AlScCO (P63mc), temperature: 300 / Boltzmann equation in PET-MAD, on a structure that the potential relaxed and DFT didn't / MLIP-BTE fraction of phonon thermal conductivity arising from intermode tunneling at 300 K: 0.64 % / τ_4ph⁻¹/τ_tot⁻¹ for heat-carrying phonons at T = 300 K (machine-learned potential, Boltzmann equation): 3.2 % / κ-weighted median phonon MFP (MLIP, BTE, 300 K): 52.6 nm / κ_lat (a axis, 300 K, MLIP-BTE): 27.10 W m⁻¹ K⁻¹ / BTE-calculated LTC along the b axis at 300 K using a machine-learning force field (MLFF): 27.10 W m⁻¹ K⁻¹ / lattice thermal conductivity along [001] at 300 K obtained by solving the BTE with MLIP force constants: 22.55 W m⁻¹ K⁻¹
K2LiGaF6 (Fm-3m), temperature: 300 / Boltzmann equation in PET-MAD, on a structure that the potential relaxed and DFT didn't / MLIP-BTE fraction of phonon thermal conductivity arising from intermode tunneling at 300 K: 18.40 % / τ_4ph⁻¹/τ_tot⁻¹ for heat-carrying phonons at T = 300 K (machine-learned potential, Boltzmann equation): 18.1 % / κ-weighted median phonon MFP (MLIP, BTE, 300 K): 7.7 nm / κ_lat (a axis, 300 K, MLIP-BTE): 2.43 W m⁻¹ K⁻¹ / BTE-calculated LTC along the b axis at 300 K using a machine-learning force field (MLFF): 2.43 W m⁻¹ K⁻¹ / lattice thermal conductivity along [001] at 300 K obtained by solving the BTE with MLIP force constants: 2.43 W m⁻¹ K⁻¹
CuGa3As2Te2 (P-4m2), temperature: 300 / Boltzmann equation in PET-MAD, on a structure that the potential relaxed and DFT didn't / MLIP-BTE fraction of phonon thermal conductivity arising from intermode tunneling at 300 K: 0.54 % / τ_4ph⁻¹/τ_tot⁻¹ for heat-carrying phonons at T = 300 K (machine-learned potential, Boltzmann equation): 11.7 % / κ-weighted median phonon MFP (MLIP, BTE, 300 K): 120.8 nm / κ_lat (a axis, 300 K, MLIP-BTE): 14.57 W m⁻¹ K⁻¹ / BTE-calculated LTC along the b axis at 300 K using a machine-learning force field (MLFF): 14.57 W m⁻¹ K⁻¹ / lattice thermal conductivity along [001] at 300 K obtained by solving the BTE with MLIP force constants: 9.59 W m⁻¹ K⁻¹
schiavinatoite (NbBO4), temperature: 300 / Boltzmann equation in PET-MAD, on a structure that the potential relaxed and DFT didn't / MLIP-BTE fraction of phonon thermal conductivity arising from intermode tunneling at 300 K: 1.77 % / τ_4ph⁻¹/τ_tot⁻¹ for heat-carrying phonons at T = 300 K (machine-learned potential, Boltzmann equation): 4.3 % / κ-weighted median phonon MFP (MLIP, BTE, 300 K): 91.5 nm / κ_lat (a axis, 300 K, MLIP-BTE): 30.11 W m⁻¹ K⁻¹ / BTE-calculated LTC along the b axis at 300 K using a machine-learning force field (MLFF): 30.11 W m⁻¹ K⁻¹ / lattice thermal conductivity along [001] at 300 K obtained by solving the BTE with MLIP force constants: 43.05 W m⁻¹ K⁻¹
ZnMgTeSe (R3m), temperature: 300 / Boltzmann equation in PET-MAD, on a structure that the potential relaxed and DFT didn't / MLIP-BTE fraction of phonon thermal conductivity arising from intermode tunneling at 300 K: 0.68 % / τ_4ph⁻¹/τ_tot⁻¹ for heat-carrying phonons at T = 300 K (machine-learned potential, Boltzmann equation): 15.7 % / κ-weighted median phonon MFP (MLIP, BTE, 300 K): 127.6 nm / κ_lat (a axis, 300 K, MLIP-BTE): 16.51 W m⁻¹ K⁻¹ / BTE-calculated LTC along the b axis at 300 K using a machine-learning force field (MLFF): 16.51 W m⁻¹ K⁻¹ / lattice thermal conductivity along [001] at 300 K obtained by solving the BTE with MLIP force constants: 13.42 W m⁻¹ K⁻¹
ZnS (F-43m), temperature: 300, grain: 20 / Boltzmann equation in PET-MAD, on a structure that the potential relaxed and DFT didn't / MLIP-BTE fraction of phonon thermal conductivity arising from intermode tunneling at 300 K: 1.17 % / τ_4ph⁻¹/τ_tot⁻¹ for heat-carrying phonons at T = 300 K (machine-learned potential, Boltzmann equation): 21.8 % / κ-weighted median phonon MFP (MLIP, BTE, 300 K): 434.6 nm / κ_lat (a axis, 300 K, MLIP-BTE): 45.56 W m⁻¹ K⁻¹ / BTE-calculated LTC along the b axis at 300 K using a machine-learning force field (MLFF): 45.56 W m⁻¹ K⁻¹ / lattice thermal conductivity along [001] at 300 K obtained by solving the BTE with MLIP force constants: 45.56 W m⁻¹ K⁻¹ [observed: thermal conductivity 27 W/(m K) (m-ZnS grade), thermal conductivity 27 W/(m K) (300 K)]
ZnO (P63mc), temperature: 300, grain: 50 / Boltzmann equation in PET-MAD, on a structure that the potential relaxed and DFT didn't / MLIP-BTE fraction of phonon thermal conductivity arising from intermode tunneling at 300 K: 0.24 % / τ_4ph⁻¹/τ_tot⁻¹ for heat-carrying phonons at T = 300 K (machine-learned potential, Boltzmann equation): 15.1 % / κ-weighted median phonon MFP (MLIP, BTE, 300 K): 132.1 nm / κ_lat (a axis, 300 K, MLIP-BTE): 49.50 W m⁻¹ K⁻¹ / BTE-calculated LTC along the b axis at 300 K using a machine-learning force field (MLFF): 49.50 W m⁻¹ K⁻¹ / lattice thermal conductivity along [001] at 300 K obtained by solving the BTE with MLIP force constants: 63.03 W m⁻¹ K⁻¹ [observed: ZnO (wurtzite, P63mc): thermal conductivity 60 W/(m K) (in the basal plane), thermal conductivity 69 W/(m K) (along c)]
SiO2 (P42/mnm), temperature: 300 / Boltzmann equation in PET-MAD, on a structure that the potential relaxed and DFT didn't / MLIP-BTE fraction of phonon thermal conductivity arising from intermode tunneling at 300 K: 0.48 % / τ_4ph⁻¹/τ_tot⁻¹ for heat-carrying phonons at T = 300 K (machine-learned potential, Boltzmann equation): 2.9 % / κ-weighted median phonon MFP (MLIP, BTE, 300 K): 43.7 nm / κ_lat (a axis, 300 K, MLIP-BTE): 59.38 W m⁻¹ K⁻¹ / BTE-calculated LTC along the b axis at 300 K using a machine-learning force field (MLFF): 59.38 W m⁻¹ K⁻¹ / lattice thermal conductivity along [001] at 300 K obtained by solving the BTE with MLIP force constants: 105.02 W m⁻¹ K⁻¹ [observed: thermal conductivity 80 W/(m K) (single crystal, 295 K, time-domain thermoreflectance)]
CuZn2GaS4 (I-42m), temperature: 300 / Boltzmann equation in PET-MAD, on a structure that the potential relaxed and DFT didn't / MLIP-BTE fraction of phonon thermal conductivity arising from intermode tunneling at 300 K: 1.51 % / τ_4ph⁻¹/τ_tot⁻¹ for heat-carrying phonons at T = 300 K (machine-learned potential, Boltzmann equation): 16.4 % / κ-weighted median phonon MFP (MLIP, BTE, 300 K): 236.1 nm / κ_lat (a axis, 300 K, MLIP-BTE): 12.06 W m⁻¹ K⁻¹ / BTE-calculated LTC along the b axis at 300 K using a machine-learning force field (MLFF): 12.06 W m⁻¹ K⁻¹ / lattice thermal conductivity along [001] at 300 K obtained by solving the BTE with MLIP force constants: 11.56 W m⁻¹ K⁻¹
ZnSiN2 (Pna21), temperature: 300 / Boltzmann equation in PET-MAD, on a structure that the potential relaxed and DFT didn't / MLIP-BTE fraction of phonon thermal conductivity arising from intermode tunneling at 300 K: 0.48 % / τ_4ph⁻¹/τ_tot⁻¹ for heat-carrying phonons at T = 300 K (machine-learned potential, Boltzmann equation): 4.1 % / κ-weighted median phonon MFP (MLIP, BTE, 300 K): 590.0 nm / κ_lat (a axis, 300 K, MLIP-BTE): 50.49 W m⁻¹ K⁻¹ / BTE-calculated LTC along the b axis at 300 K using a machine-learning force field (MLFF): 48.96 W m⁻¹ K⁻¹ / lattice thermal conductivity along [001] at 300 K obtained by solving the BTE with MLIP force constants: 50.68 W m⁻¹ K⁻¹
Mg3SrSiN4 (I41/a), temperature: 300 / Boltzmann equation in PET-MAD, on a structure that the potential relaxed and DFT didn't / MLIP-BTE fraction of phonon thermal conductivity arising from intermode tunneling at 300 K: 18.29 % / τ_4ph⁻¹/τ_tot⁻¹ for heat-carrying phonons at T = 300 K (machine-learned potential, Boltzmann equation): 4.3 % / κ-weighted median phonon MFP (MLIP, BTE, 300 K): 83.1 nm / κ_lat (a axis, 300 K, MLIP-BTE): 4.49 W m⁻¹ K⁻¹ / BTE-calculated LTC along the b axis at 300 K using a machine-learning force field (MLFF): 4.49 W m⁻¹ K⁻¹ / lattice thermal conductivity along [001] at 300 K obtained by solving the BTE with MLIP force constants: 4.65 W m⁻¹ K⁻¹
magnesium tin oxide (MgSn2O3) (Pnma), temperature: 300 / Boltzmann equation in PET-MAD, on a structure that the potential relaxed and DFT didn't / MLIP-BTE fraction of phonon thermal conductivity arising from intermode tunneling at 300 K: 9.72 % / τ_4ph⁻¹/τ_tot⁻¹ for heat-carrying phonons at T = 300 K (machine-learned potential, Boltzmann equation): 9.4 % / κ-weighted median phonon MFP (MLIP, BTE, 300 K): 16.9 nm / κ_lat (a axis, 300 K, MLIP-BTE): 3.11 W m⁻¹ K⁻¹ / BTE-calculated LTC along the b axis at 300 K using a machine-learning force field (MLFF): 5.05 W m⁻¹ K⁻¹ / lattice thermal conductivity along [001] at 300 K obtained by solving the BTE with MLIP force constants: 2.63 W m⁻¹ K⁻¹